First-principles data

| compound | symmetry | case | theory | remark | result | lab value |
|---|---|---|---|---|---|---|
| Cu3Nb2O8 | P-1 | Ga substituting for Nb, 1 in 4 | HSE06 | not the ground state | theoretical widest gap near the Fermi level 2.119 eV; theoretical gap between filled and empty levels 2.119 eV; largest spin moment on one atom 0.758 μB | Cu3Nb2O8 (P-1): band gap 2.5 eV (film, 145 nm, 295 K, UV-vis absorption edge) |
| Ag8Cu | - | (100) film, about 9 Å thick ({731} on the underlying cubic axes) | BEEF-vdW | - | work function 4.37 eV | - |
| Cd$_{5}$Se$_{3}$Te$_{2}$ | I$\bar{4}$m2 | neutral Se-site vacancy ($\mathrm{V_{Se}}$) (site 2 of 2), 30-atom cell, from the pure elements | PBEsol | - | formation energy 2.64 eV | - |
| Al$_{2}$FeRu | Fm$\bar{3}$m | Pb substituting for Al ($\mathrm{Pb_{Al}}$), 1 in 16 | r2SCAN | doubtful: the cells may be in different spin or electronic states, so their differences needn't come from the stated change | density of states within about 0.4 eV of the Fermi level 0.547 states/eV per atom; spin polarisation near the Fermi level -58.55 %; net spin moment of the cell 11.77 μB; largest spin moment on one atom 1.811 μB | - |